First-principles data

Na2PbSiSe4 (I-42m) / LAK / atomic volume 31 Å3/atom
MgV<sub>2</sub>P<sub>2</sub>O<sub>10</sub> (C2/m), +2% uniaxial strain along [010], other dimensions held / HSE / computed electronic band gap 3.7 eV
double perovskite Cs<sub>2</sub>NaSmCl<sub>6</sub>, at 4 GPa / PBEsol+SOC / net magnetization 0.5 Bohr magnetons per atom
K2NiF4-type Ba<sub>2</sub>SnO<sub>4</sub> / HSE / atomic volume 16 Å3/atom; vs experimental value: volume = 16.17 Å³/atom (diffraction)